PBE+D3 run on Tl3AsS4 fangite (remark: D3 may have made this false) finished: ΔEf = -0.3 eV atom⁻¹
PBE run on CaTa2O6 [Pnma] (remark: of the electrons alone, at long wavelengths) finished: refractive index (RI) = 2.21, Δn = 0.210
PBE0 run on garnet-type Co3Al2Si3O12 finished: elastic stiffness constant C33 = 308 GPa, elastic stiffness constant C44 = 88.1 GPa, elastic stiffness constant C66 = 88.1 GPa
G₀W₀@HSE06 run on red lead (Pb3O4), r²SCAN-relaxed geometry finished: calculated minimum direct energy gap = 2.88 eV
revTPSS run on Na2ZnGe2Se6 [I4/mcm] finished: average volume per atom = 26 A^3/atom [experiment: volume 25.62 Å³/atom (293 K, diffraction)]
PBE+D3 run on tetragonal CaC2 [I4/mmm] finished: average volume per atom = 16 A^3/atom [experiment: CaC2 (P-1): volume 16.32 Å³/atom (diffraction)]
r2SCAN+D4 run on Hf2InC MAX phase finished: ΔEf = -0.8 eV atom⁻¹
HSEsol run on monoclinic BiVO2(SeO3)2 [P2_1/c] finished: ΔEf = -1.4 eV atom⁻¹